Computed values

NbCo4Ti5 [P4/mmm] (at 9 GPa) was studied in DFT-r2SCAN, where its theoretical band gap equals 0.00 eV.
Within DFT-HSE06, Eu2H3Cl [P-3m1] (ε_biax = +0.8% in the (0001) plane) is found to have a theoretical band gap of 1.31 eV.
Within HISS, Hf6NiAs2 [P-62m] (on the lattice of Ti6NiAs2) is found to have a theoretical band gap of 0.00 eV.
Ta3Zr2CN4 [P3m1] (in the unit cell of Ta3Nb2CN4) was studied in DFT-r2SCAN, where its theoretical band gap equals 0.00 eV.
B8 magnesium telluride was studied in DFT-HSE06, where its theoretical band gap equals 1.46 eV. Experiment gives MgTe (F-43m) a band gap of 3.6 eV.
Hf3Sc3Ru4Ir2 [P4/mmm] was studied in HSEsol, where its theoretical band gap equals 0.00 eV.
Within DFT-r2SCAN, Ti7Ni [I4/mmm] is found to have a theoretical band gap of 0.00 eV.
Within DFT-HSE06, Ta2Nb3Pd [Cmmm] is found to have a theoretical band gap of 0.00 eV.
Within HSE12, Ba2HfNbO6 [Fm-3m] (+3% biaxial strain in the (111) plane) is found to have a theoretical band gap of 0.00 eV.
Within DFT-r2SCAN, Ge3Si3C2 [Pm] (+1.5% biaxial strain in the (001) plane) is found to have a theoretical band gap of 0.00 eV.
Within DFT-HSE06, LiZn2GaS4 [I-42m] is found to have a theoretical band gap of 3.71 eV.
C4H4I2HgN2 [C2/c] (in the unit cell of C4H4Br2HgN2) was studied in DD-PBE0, where its theoretical band gap equals 2.34 eV.
Within DFT-HSE06, CsCu2P [I41/amd] (at 0.5 GPa) is found to have a theoretical band gap of 1.69 eV.
Within BEEF-vdW, Sr3Ga2Cu2O5Se2 [I4/mmm] is found to have a theoretical band gap of 0.00 eV.
AlIr2Cu21 [P2/m] was studied in r²SCAN+rVV10, where its theoretical band gap equals 0.00 eV.
A sheet of PdNb2Se6 was studied in DFT-r2SCAN, where its theoretical band gap equals 0.00 eV.
Within DFT-PBEsol, Ag3BiO4 [Amm2] is found to have a theoretical band gap of 0.00 eV.
Within DFT (LDA), CoAgCuAl [Pmmm] is found to have a theoretical band gap of 0.00 eV.
Within HSE12, NaCd2InS4 [Cm] is found to have a theoretical band gap of 2.60 eV.
Within DD-r²SCANH+SOC, C5H4F2OS2 [C2/c] is found to have a theoretical band gap of 6.35 eV.
Hf5TaSiC3 [P3m1] was studied in HSE12, where its theoretical band gap equals 0.00 eV.
Sr3RuFe2Se9 [P-3m1] was studied in DFT-HSE06 (remark: doubtful), where its theoretical band gap equals 0.00 eV.
Within DFT-HSE06, Ta7Ge [Pm-3] is found to have a theoretical band gap of 0.00 eV.
Cd3Y4Fe2 [P2/m] (spins alternating (010) planes) was studied in vdW-DF-cx, where its theoretical band gap equals 0.00 eV.